Calculated properties

Calculations on monoclinic TaSnS2Se2 (space group C2/m, #12) (in the TaPtS2Se2 lattice) with DFT-LDA yield a density of states within about 0.2 eV of the Fermi level of 0.334 states/eV per atom.
With GGA-PBE, we obtain for WC-type MoN (space group P-6m2) (+2% uniaxial strain along [1-100]) a density of states within about 0.2 eV of the Fermi level of 0.569 states/eV per atom, a mean Fermi velocity of 5.998 10⁵ m/s, an energy relative to the unstrained cell of 6.260 meV/atom and a uniaxial stress, positive in tension of 9.868 GPa.
Calculations on rock-salt SnAs (space group Fm-3m) with LDA (VWN) (remark: doubtful) yield a density of states within about 0.2 eV of the Fermi level of 0.333 states/eV per atom.
With r2SCAN+rVV10, we obtain for Hf2SSe2Te (space group P3m1) (at 1 GPa) a density of states within about 0.2 eV of the Fermi level of 0.171 states/eV per atom.
With GGA-PBE, we obtain for WHg3 (space group I4/mmm) a density of states within about 0.2 eV of the Fermi level of 0.810 states/eV per atom and a mean Fermi velocity of 3.048 10⁵ m/s.
Calculations on a free-standing 2D crystal of SnSeTe with DFT-LDA yield a density of states within about 0.2 eV of the Fermi level of 0.217 states/eV per atom.
When YNi2B2C (I4/mmm) at ambient pressure is measured, the plasma energy is 4.25 eV (reflectance and EELS) and the plasma energy is 4.25 eV (by reflectance and electron energy loss). With GGA-PBE, we obtain for tetragonal YNi2B2C (space group I4/mmm, #139) (at a pressure of 3 GPa) a density of states within about 0.2 eV of the Fermi level of 0.467 states/eV per atom, a Drude plasma energy (mean over directions) of 4.560 eV, a Drude plasma energy (in the basal plane) of 4.777 eV, a Drude plasma energy (along c) of 4.094 eV, a resistivity times mean free path, ρλ (mean over directions) of 10.20 10⁻¹⁶ Ω m² and a resistivity times mean free path, ρλ (in the basal plane) of 9.324 10⁻¹⁶ Ω m².
With GGA-PBEsol, we obtain for rhombohedral TiCd (space group R-3m, #166) a density of states within about 0.2 eV of the Fermi level of 0.826 states/eV per atom, a mean Fermi velocity of 3.027 10⁵ m/s and an energy relative to the P4/nmm structure of 163.3 meV/atom.
Calculations on monoclinic Pt2Pd3RuSi3 (space group Pm, #6) (-0.75% [100] uniaxial strain) with GGA-PBEsol yield a density of states within about 0.2 eV of the Fermi level of 0.408 states/eV per atom, an energy relative to the unstrained cell of 0.299 meV/atom and a uniaxial stress, positive in tension of -0.943 GPa.
Calculations on a free-standing 2D crystal of NbW2S6 (ε_biax = -2% in plane) with GGA-PBE yield a density of states within about 0.2 eV of the Fermi level of 0.453 states/eV per atom.
Calculations on B2 TiRu (at a pressure of 6 GPa) with PBEsol+SOC yield a density of states within about 0.2 eV of the Fermi level of 0.259 states/eV per atom and a mean Fermi velocity of 7.080 10⁵ m/s.
Calculations on PbSnSbBi (space group R3m) (at 0.5 GPa) with r2SCAN+rVV10 yield a density of states within about 0.2 eV of the Fermi level of 0.505 states/eV per atom and a mean Fermi velocity of 7.102 10⁵ m/s.
With GFN1-xTB (tight binding), we obtain for trigonal TiPt2Se6 (space group P-3m1, #164) ((0001) biaxial strain, ε = +2.4%) a density of states within about 0.2 eV of the Fermi level of 0.870 states/eV per atom, an energy relative to the unstrained cell of 6.451 meV/atom and a mean in-plane stress, positive in tension of 2.312 GPa.
Calculations on SiC (space group Fm-3m) (on the lattice of GeC) with GGA-PBE yield a density of states within about 0.2 eV of the Fermi level of 0.342 states/eV per atom, a mean Fermi velocity of 6.223 10⁵ m/s, an elastic constant C11 of 40.56 GPa, an elastic constant C12 of 77.14 GPa and an elastic constant C44 of 153.7 GPa.
With TPSS, we obtain for monoclinic AuSb4 (space group C2/c, #15) a density of states within about 0.2 eV of the Fermi level of 0.496 states/eV per atom.
Calculations on rhombohedral Be2Ir4GaAl (space group R-3m, #166) ((0001) biaxial strain, ε = -0.8%) with DFT-LDA yield a density of states within about 0.2 eV of the Fermi level of 0.275 states/eV per atom.